According to HSE06, monoclinic Pb2TeCl2 in No. 12 has a calculated VBM–CBM gap of 2.40 eV. According to DD-r2SCANH, tetragonal LiKS in No. 129 has a calculated VBM–CBM gap of 5.27 eV. At the HSE06 level, cubic GaNaCs2H6 in No. 225 shows a calculated VBM–CBM gap of 2.05 eV. At the HSE06+D3(BJ) level, rhombohedral LaH2I in No. 166 ([11-20]–[1-100] shear strain: +1.5%) shows a calculated VBM–CBM gap of 3.03 eV. At the HSE03 level, tau-manganese aluminum (-2.4% biaxial strain in (110), no Poisson relaxation) shows a calculated VBM–CBM gap of 0.00 eV. According to HSE06, tetragonal dimanganese arsenide in No. 129 ([100] axis strained uniaxially by +1%) has a calculated VBM–CBM gap of 0.00 eV. According to TM, orthorhombic NbTa2AsP2 in No. 38 (uniaxial strain ∥ [001]: -3%, transverse dimensions constant) has a calculated VBM–CBM gap of 0.00 eV. At the HISS level, orthorhombic AlIn4PAs4 in No. 44 shows a calculated VBM–CBM gap of 1.34 eV. According to HISS, rhombohedral Al4ZnAs4S in No. 160 (+0.8% (0001) biaxial strain) has a calculated VBM–CBM gap of 2.47 eV. At the HSE06 level, tetragonal SnHgK2Se4 in No. 121 (4 GPa) shows a calculated VBM–CBM gap of 2.29 eV. In the lab, SnHgK2Se4 (tetragonal) at ambient pressure shows a band gap of 2.01 eV. According to PBEsol, hexagonal Pt2B in No. 194 (+2.25% (0001) biaxial strain) has a calculated VBM–CBM gap of 0.00 eV. At the LDA level, Ba3Ga2WO9 in P-3m1 (on the lattice of Ba3In2WO9) shows a calculated VBM–CBM gap of 1.90 eV. At the r2SCAN+rVV10 level, monoclinic Zr2SSeTe2 in No. 6 shows a calculated VBM–CBM gap of 0.00 eV. According to HSE06, PbHfO3 in R3m (at 15 GPa) has a calculated VBM–CBM gap of 3.95 eV. Experimentally, PbHfO3 (perovskite, Pbam) at ambient pressure has a band gap of 3.4 eV (optical measurement). According to HISS+SOC, trigonal Mo2S2SeTe in No. 156 has a calculated VBM–CBM gap of 0.00 eV. According to HSE12, SrTiSi2O7 in Cmcm has a calculated VBM–CBM gap of 6.33 eV. According to GW (G0W0@r2SCAN), CoC2N2S2 in P-1 has a calculated VBM–CBM gap of 1.56 eV. When CoC2N2S2 (C2/m) is measured, the band gap is 3.2 eV (powder, diffuse reflectance). According to HSE06, MgZnSn2As4 in I-4 (+2% biaxial strain in the (100) plane) has a calculated VBM–CBM gap of 0.75 eV. At the HSE06+D3(BJ) level, monoclinic CuCl3 in No. 12 ([001] axis strained uniaxially by -2.4%) shows a calculated VBM–CBM gap of 1.64 eV. At the r2SCAN+SOC level, hexagonal AgGeSb in No. 186 (using the NaGeSb cell parameters) shows a calculated VBM–CBM gap of 0.00 eV. At the HSE06 level, orthorhombic niobium phosphide in No. 62 shows a calculated VBM–CBM gap of 0.00 eV. When NbP (non-centrosymmetric tetragonal, I41md) is measured, the band gap is 0 eV (metallic, no gap). At the LDA level, LiKO in R3m shows a calculated VBM–CBM gap of 1.81 eV. According to HSE06, NiSn in P63/mmc (on the lattice of PtSn) has a calculated VBM–CBM gap of 0.00 eV. At the LDA (VWN) level, tetragonal Sn2AuCuSb2 in No. 115 shows a calculated VBM–CBM gap of 0.00 eV. According to r²SCAN, hexagonal Zn2CuAl in No. 194 has a calculated VBM–CBM gap of 0.00 eV. According to DD-RSH-CAM, monoclinic Y2O3 in C2/m has a calculated VBM–CBM gap of 7.08 eV. In experiments on Y2O3 (Ia-3), the band gap is 5.6 eV (approximate). According to r²SCAN, cubic CuCoMo6 in No. 200 has a calculated VBM–CBM gap of 0.00 eV. At the HSEsol+SOC level, tetragonal Re3Nb in No. 131 shows a calculated VBM–CBM gap of 0.00 eV. At the PBEsol+DMFT level, rhombohedral Pd3Se2 in No. 155 shows a calculated VBM–CBM gap of 0.00 eV. According to HSE06, monoclinic ordered Sr0.5Ca0.5O2 in No. 5 (-3% (001) biaxial strain) has a calculated VBM–CBM gap of 5.07 eV. According to DD-PBE0, monoclinic hafnia in No. 14 (+1% (010) biaxial strain) has a calculated VBM–CBM gap of 6.02 eV. In the lab, unstrained HfO2 (monoclinic, P21/c) shows a band gap of 5.7 eV. At the evGW@r2SCAN level, monoclinic Li3BrICl in No. 9 (-0.75% (100) biaxial strain) shows a calculated VBM–CBM gap of 7.58 eV.